With r2SCAN, we obtain for Co2Pt3PdSi3 [Amm2] (remark: doubtful: it includes the strain energy of another functional's geometry) an enthalpy of formation of -0.46 eV/atom.
With SevenNet-l3i5 (machine-learned potential), we obtain for Sr2SbF [P4/mmm] an enthalpy of formation of -2.08 eV/atom.
With PBEsol, we obtain for tetragonal CaBGeN [#129] an enthalpy of formation of -0.56 eV/atom.
Calculations on trigonal Cs₄RuPtF₁₂ [#164] with PBE yield an enthalpy of formation of -2.27 eV/atom.
When YOs2 (P63/mmc) is measured, the formation enthalpy is -74.4 kJ/mol, or -0.257 eV/atom (powder, direct synthesis calorimetry at 1473 K). Calculations on hexagonal Laves phase YOs₂ with AM05 (remark: doubtful: it includes the strain energy of another functional's geometry) yield an enthalpy of formation of -0.25 eV/atom.
Calculations on hexagonal WS₃ [#191] with r2SCAN+rVV10 (remark: doubtful: it includes the strain energy of another functional's geometry) yield an enthalpy of formation of -0.09 eV/atom.
Calculations on rhombohedral Pb₂ZrTiO₆ [#160] with PBE yield an enthalpy of formation of -2.41 eV/atom.
With LDA, we obtain for NaAgO [P-42m] (remark: doubtful: it includes the strain energy of another functional's geometry) an enthalpy of formation of -0.72 eV/atom.
With r2SCAN, we obtain for cubic AuPdZn₂ [#225] (remark: doubtful: it includes the strain energy of another functional's geometry) an enthalpy of formation of -0.39 eV/atom.
Calculations on trigonal Sn₃SiO₈ [#156] with MACE-MPA-0 (machine-learned potential) yield an enthalpy of formation of -1.71 eV/atom.
Calculations on tetragonal RbZn₂AsSe [#119] with MACE-MPA-0 (machine-learned potential) yield an enthalpy of formation of -0.46 eV/atom.
Calculations on monoclinic Zn₂PbSn [#6] with PBE yield an enthalpy of formation of 0.09 eV/atom.